| compound | symmetry | theory | result | experiment |
|---|---|---|---|---|
| Sr4CeHfO8 | P2/m | r2SCAN | electron effective mass m* 25.00 mₑ | - |
| P12Ru19Tb5 | P-62m | r2SCAN | formation energy per atom -0.95 eV/atom | - |
| GaZn5 | P4/mmm | r2SCAN | average QTAIM charge of Zn 0.01 e; average QTAIM charge of Ga -0.06 e | - |
| Ca2InPt4Sn3 | P-4m2 | r2SCAN | formation energy per atom -0.80 eV/atom | - |
| SrHgCdF6 | P-31c | r2SCAN | average QTAIM charge of Sr 1.75 e; average QTAIM charge of Hg 1.33 e; average QTAIM charge of Cd 1.50 e; average QTAIM charge of F -0.76 e | - |
| Mg2Ag7Al2 | Imm2 | r2SCAN | Re εr at 633 nm wavelength -13; imaginary relative permittivity (2nk) at 633 nm 21 | - |
| MoNb2Rh | P4/mmm | r2SCAN | average QTAIM charge of Nb 0.92 e; average QTAIM charge of Mo -0.49 e; average QTAIM charge of Rh -1.36 e | - |
| Cu2HfSe3 | P2_1/m | r²SCAN+rVV10 | computed direct gap Eg^dir 0.59 eV; computed Eg^SOC 0.57 eV | - |
| LaRu2SiC | Cmcm | r2SCAN | average QTAIM charge of La 1.64 e; average QTAIM charge of Ru -0.31 e; average QTAIM charge of Si 0.03 e; average QTAIM charge of C -1.06 e | - |
| Eu5O7S6V3 | Pmmn | r2SCAN | partial DOS of Eu 5d states at EF per eV and Eu atom 0.041; partial DOS of Eu 4f states at EF per eV and Eu atom 2.88; partial DOS of V 3d states at EF per eV and V atom 0.48; partial DOS of O 2p states at EF per eV and O atom 0.11; partial DOS of S 3p states at EF per eV and S atom 0.27 | - |
| Cd3Li2O12Se4 | P-1 | r2SCAN | formation energy per atom -1.28 eV/atom | - |
| Ba2O6Rb3Rh | C2/m | r2SCAN | average QTAIM charge of Rb 0.81 e; average QTAIM charge of Ba 1.52 e; average QTAIM charge of Rh 1.74 e; average QTAIM charge of O -1.20 e | - |
| Au5F21Y2 | P2/c | r2SCAN | theoretical density 6.10 g cm⁻³ | - |
| FeNiPtTa | Pmmm | r2SCAN | ħω_p 3.37 eV; square root of the mean-square Fermi velocity 2.87 ×10⁵ m/s; resistivity–mean free path product (ρλ) 13.4 ×10⁻¹⁶ Ω m²; ħω_p,min 2.37 eV; plasma frequency along the direction where it is highest 4.15 eV; resistivity scaling figure of merit ρλ for the best axis 9.17 ×10⁻¹⁶ Ω m² | - |
| Ba2Ga4Ge3Zn | P-4m2 | r2SCAN | partial DOS of Ba 5d states at EF per eV and Ba atom 0.22; partial DOS of Zn 3d states at EF per eV and Zn atom 0.008; partial DOS of Ga 4s states at EF per eV and Ga atom 0.086; partial DOS of Ga 4p states at EF per eV and Ga atom 0.24; partial DOS of Ge 4s states at EF per eV and Ge atom 0.058; partial DOS of Ge 4p states at EF per eV and Ge atom 0.16 | - |
| Al2Hf3In3 | P-62m | r2SCAN | Re εr at 633 nm wavelength 6.2; imaginary relative permittivity (2nk) at 633 nm 22 | - |
| Pt2S6V | P-1 | r²SCAN+rVV10 | linear pressure coefficient of Eg -23.4 meV/GPa; computed volumetric deformation potential of the energy gap 0.78 eV; computed direct-gap volume deformation potential aV 1.17 eV; volume scaling exponent of the magnetic moment 0.11; hydrostatic bulk modulus 33.3 GPa | - |
| cesium nickel trifluoride | R-3m | HSE06 | largest magnitude of the magnetisation integrated over one Ni-centred atomic sphere 1.76 μ_B | CsNiF3 (P63/mmc): ordered moment 2.26 μB (for Ni, neutron diffraction) |
| CaCu4La2Si4 | Immm | r2SCAN | elastic tensor component C44 59.3 GPa; elastic tensor component C55 56.4 GPa; elastic tensor component C66 49.2 GPa | - |
| Ca3ZnAl4 | Pmmn | r2SCAN | formation energy per atom -0.29 eV/atom | - |
| Na3Sr(CO3)(PO4) | P21 | r2SCAN | incompressibility 56 GPa | - |
| ScNi2RuB | P4/mmm | r2SCAN | nearest-neighbour Ni–B distance 1.94 angstrom; nearest-neighbour Ru–B distance 2.04 angstrom; nearest-neighbour Sc–Ru distance 2.74 angstrom | - |
| Na3YPa2Te6 | C2/m | r²SCAN+rVV10 | magnetic moment 0.00 μB per atom | - |
| Ra2Se4Zr | I4/mmm | r²SCAN+rVV10 | ΔE(VB1–VB2) 0.00 eV | - |
| YbNi | Pnma | r2SCAN | mean atoms-in-molecules (AIM) basin volume for Yb 17.7 Å³; mean atoms-in-molecules (AIM) basin volume for Ni 21.6 Å³ | - |
| CuRhY2 | P2_1/m | r2SCAN | Im ε_inter at ħω = 3 eV 13; Im ε_inter at ħω = 5 eV 5.7 | - |
| Ba2PtSn3 | Fmmm | r2SCAN | CIELAB lightness L* 71; a* value -3; CIELAB b* 4; CIE 1976 a,b chroma 5 | - |
| NASICON-type MnO24P6Ti4 | - | r²SCAN+U | electron density-of-states effective mass 17 mₑ; effective density of states in the conduction band at 300 K 1.7e+21 cm^-3; gap to the next-higher conduction band in the same spin channel 0.00 eV; energy distance to the bottom of the conduction band of opposite spin 0.02 eV; hole effective mass mh* 4.6 mₑ; hole density-of-states effective mass 7.1 mₑ | - |
| Au2In5Y4 | P2/m | r2SCAN | mean atomic volume 24.9 Å^3/atom | - |
| NSb2Sr4 | I4/mmm | r²SCAN+rVV10 | Vzz at the Sb nucleus -1.68 ×10²¹ V/m²; electric field gradient asymmetry η at the antimony nucleus 0.00; Sb quadrupolar coupling constant CQ (absolute value) 22.1 MHz; Sb NQR frequency ν_NQR (highest line) 6.63 MHz; Vzz at the N nucleus 0.33 ×10²¹ V/m²; electric field gradient asymmetry η at the nitrogen nucleus 0.00 | - |
| V3SnC2 | P63/mmc | r2SCAN | magnetic moment 0.00 μB per atom | - |
| ZrTi2Sb | Cmcm | r2SCAN | elastic tensor component C44 53.2 GPa; elastic tensor component C55 114 GPa; elastic tensor component C66 53.8 GPa | - |